First-principles data

Compound & Symmetry & System & Method & Remark & Result & expt. \\
\hline
Ca₈AgPd₃ & P422, tetragonal & - & DFT (r2SCAN) & - & calculated band-gap energy 0.00 eV & - \\
Pb₂ZnS₃ & Cmcm, orthorhombic & - & hybrid DFT (HSE06) & - & calculated minimum vertical band gap 1.701 eV & - \\
Ba₂CaGeTe₄ & P2/m, monoclinic & at the lattice parameters of Ba₂CaSnTe₄ & DFT-PBEsol & - & lowest zone-centre optic mode frequency (negative when imaginary) -42.61 cm-1; direction-averaged optical dielectric constant 8.983; static refractive index n(0) averaged over directions 2.997 & - \\
NaCaCdAs & F-43m & - & DFT (LDA) & - & cell volume per atom 22.2 Å³/atom & - \\
CuZr2N & R-3m & - & hybrid DFT (HSE06) & - & calculated band-gap energy 0.00 eV & - \\
RbKCdS₂ & I4̄m2, tetragonal & - & PBEsol+D3(BJ) & doubtful: it includes the strain energy of another functional's geometry & formation enthalpy -0.81 eV atom⁻¹ & - \\
Y₂ZnAl & P4/mmm, tetragonal & - & rSCAN & - & density of states within about 0.2 eV of the Fermi energy 0.542 states/eV per atom; mean Fermi speed 3.858 10⁵ m/s & - \\
RuAlCl₆ & R3̄m, rhombohedral & +2% uniaxial strain parallel to [0001] & optPBE-vdW & not the ground state & cell volume per atom 30.4 Å³/atom & - \\
Pt₄Mg₃In₅ & P4̄3m, cubic & - & MS-PBEl & - & formation enthalpy -0.58 eV atom⁻¹ & - \\
Hf5Au & P4/mmm & - & vdW-DF3-opt1 & - & density of states within about 0.2 eV of the Fermi energy 1.025 states/eV per atom; VRH shear modulus G 53.83 GPa; isotropic Young's modulus in the Voigt–Reuss–Hill (VRH) scheme 140.9 GPa; C11 200.9 GPa; C12 62.51 GPa; C13 103.3 GPa & - \\
HfPdGe & F-43m & - & DFT (r2SCAN) & - & cell volume per atom 18.8 Å³/atom & - \\
Al2PAs & P3m1 & - & PET-MAD-S 1.6 (machine-learned potential) & - & cell volume per atom 21.7 Å³/atom & - \\
MoNiAu₂ & P4mm, tetragonal & - & MS-B86bl & - & density of states within about 0.2 eV of the Fermi energy 0.675 states/eV per atom; mean Fermi speed 4.145 10⁵ m/s & - \\
KRhF₆ & R3̄, rhombohedral & P = 15 GPa & DFT-PBEsol & - & cell volume per atom 10.8 Å³/atom & - \\
ilmenite-type ZnTiO3 & R-3 & +2.4% biaxial strain in the (0001) plane & SG4 & - & lowest zone-centre optic mode frequency (negative when imaginary) 128.3 cm-1; direction-averaged optical dielectric constant 5.968; static refractive index n(0) averaged over directions 2.443; birefringence Δn (ne − no) -0.291 & - \\
6H-SiC & P6₃mc, hexagonal & (112̄0) plane strained biaxially by +2% & DFT (r2SCAN) & - & lowest zone-centre optic mode frequency (negative when imaginary) 144.3 cm-1; direction-averaged optical dielectric constant 6.714; static refractive index n(0) averaged over directions 2.591 & unstrained SiC (6H, P63mc): electronic permittivity = 6.7 (300 K), refractive index = 2.58 \\
La₄NiPt₃Zn₂ & Cm, monoclinic & - & DFT-PBEsol & - & isotropic aggregate VP 3.613 km s⁻¹; speed of sound (shear waves, polycrystal) 1.644 km s⁻¹; Debye temperature from elastic constants 198.5 K & - \\
Y₆AlGaCN & F4̄3m, cubic & - & DFT-PBEsol & - & isotropic aggregate VP 6.048 km s⁻¹; speed of sound (shear waves, polycrystal) 3.736 km s⁻¹; Debye temperature from elastic constants 440.2 K & - \\
Hf₈CN & Fm3̄m, cubic & at the lattice parameters of Ti₈CN & hybrid DFT (HSE06) & - & density of states within about 0.2 eV of the Fermi energy 0.577 states/eV per atom & - \\
In₂S & P3̄m1, trigonal & - & DFT (LDA) & - & density of states within about 0.2 eV of the Fermi energy 0.308 states/eV per atom; mean Fermi speed 8.963 10⁵ m/s & - \\
MgP₂O₆ & C2/m, monoclinic & at the lattice parameters of MgAs₂O₆ & DFT-PBEsol & - & lowest zone-centre optic mode frequency (negative when imaginary) -414.6 cm-1; direction-averaged optical dielectric constant 2.853; static refractive index n(0) averaged over directions 1.689 & unstrained MgP2O6 (amorphous): refractive index = 1.4974 (at 546.06 nm, melt-quenched glass) \\
TiSe₂ & P6₃mc, hexagonal & (0001) plane strained biaxially by +1.6% & HSE06+D3(BJ) & - & calculated band-gap energy 0.00 eV & unstrained TiSe2 (1T, normal state (1x1x1), P-3m1): band gap = 0.08 eV (300 K, ARPES) \\
PbZn3S2Se2 & Pm & - & DFT (r2SCAN) & - & me* 0.50 m0 & - \\
NiSe₂ & P3̄m1, trigonal & (0001) plane strained biaxially by -1.2% & vdW-DF-cx & - & density of states within about 0.2 eV of the Fermi energy 0.520 states/eV per atom; mean Fermi speed 4.953 10⁵ m/s; ΔE vs. the undeformed cell 2.733 meV per atom; average in-plane normal stress (+ tensile, − compressive) -2.086 GPa & - \\
SrBi₂ZrO₆ & R3, rhombohedral & P = 2 GPa & DFT (r2SCAN) & - & ε(0) 37.2 & - \\
IrPt₃Sn₈ & Pm3̄m, cubic & - & DFT (r2SCAN) & - & cell volume per atom 22.3 Å³/atom & - \\
BeZnSeTe & P3m1, trigonal & P = 1 GPa & DFT-PBEsol & - & cell volume per atom 21.9 Å³/atom & - \\
MgGaInSe₂Te₂ & C2, monoclinic & - & PET-MAD-S 1.6 (machine-learned potential) & - & cell volume per atom 30.5 Å³/atom & - \\
Na₂RbPS₄ & I4̄2m, tetragonal & - & PET-OMat-S (machine-learned potential) & - & VRH shear modulus G 10.12 GPa; isotropic Young's modulus in the Voigt–Reuss–Hill (VRH) scheme 26.25 GPa; C11 45.80 GPa; C12 15.32 GPa; C13 14.06 GPa; C33 24.81 GPa & - \\
BaSbAs & Amm2, orthorhombic & - & r2SCAN+SOC & doubtful & density of states within about 0.2 eV of the Fermi energy 0.265 states/eV per atom & - \\
rhombohedral ZnIn₂S₄ & R3m, rhombohedral & (0001) plane strained biaxially by +1.5% & HSE06+D3 & - & lowest zone-centre optic mode frequency (negative when imaginary) 38.22 cm-1 & - \\
Sr2CN2ClBr & Cm & - & DFT-PBEsol & - & ε(0) 7.7 & - \\